{"formula": "NaNbS2", "sg": "P6_3/mmc, #194", "xc": "HSE06", "theoretical minimum direct band gap [eV]": 1.82}
{"formula": "ordered Mg0.5Zn0.5ThN2", "sg": "Pmc2_1, #26", "xc": "HSE06", "theoretical minimum direct band gap [eV]": 1.52}
{"formula": "wurtzite AlSb", "sg": "P63mc", "expt.": "AlSb (F-43m): smallest direct gap 2.22 eV, density 4.26 g/cm³ (300 K)", "xc": "HSE06", "theoretical minimum direct band gap [eV]": 1.60, "crystallographic density Dx [g/cm^3]": 4.20, "energy above the convex hull of competing phases [meV atom⁻¹]": 7}
{"formula": "LiTcN2", "sg": "P63/mmc", "xc": "HSE06", "theoretical minimum direct band gap [eV]": 2.64}
{"formula": "LiPb2InS4", "sg": "C2/m", "xc": "HSE06", "theoretical minimum direct band gap [eV]": 1.69}
{"formula": "AlSCl7", "sg": "R3m, #160", "xc": "r2SCAN+D4", "theoretical minimum direct band gap [eV]": 2.65}
{"formula": "RbBiTi2O6", "sg": "Amm2, #38", "xc": "HSE06", "theoretical minimum direct band gap [eV]": 4.45}
{"formula": "NaVO2F2", "sg": "P2_1, #4", "xc": "HSE06", "theoretical minimum direct band gap [eV]": 4.45}